DFT results

- Hf6S10TeSe, sheet: HSE theoretical band gap 1.38 eV
- (010)-oriented alpha-PbF2 surface, slab thickness = 5.8 Å: r²SCAN theoretical band gap 4.85 eV [measured: bulk PbF2 (Fm-3m): band gap = 5.84 eV (298 K, reflectance)]
- fcc Co: DFT-LDA bulk modulus 271 GPa [measured: bulk modulus = 187 GPa (fcc)]
- (001)-oriented monoclinic AlNbO4 surface, slab thickness = 6.2 Å: HSE06@PBE ionization potential 8.10 eV
- MoB2, (11-20) slab, film thickness ~11 Å: WC theoretical band gap 0.00 eV
- NbWTe4 (No. 187): rev-vdW-DF2 energy of formation -0.24 eV per atom
- (110)-oriented HfGeTe4 surface (No. 36), slab thickness = 7.7 Å: HSE06@PBE ionization potential 5.08 eV
- AlCu, (100) slab, thickness ~11 Å, Ti replacing the outermost Al atoms: GGA-PBEsol theoretical band gap 0.00 eV
- Nb2AsP (Imm2): GGA-PBEsol (remark: doubtful: it includes the strain energy of another functional's geometry) energy of formation -0.87 eV per atom
- Cd3SSeTe (Cm): PET-MAD-S 1.6 (machine-learned potential) energy of formation -0.71 eV per atom
- Pt3Se2S4, 2D slab: r²SCAN (remark: doubtful) hole mass (harmonic mean over directions) 0.787 m_e
- TaAlB4 (No. 47), substitutional lead on the aluminum site (Pb_Al), site fraction 1/4: GGA-PBE lattice constant a 3.060 Å, lattice constant b 3.487 Å, lattice constant c 5.353 Å, mean distance from the doped site to its 12 nearest neighbours 2.605 Å, change in volume per atom 7.334 %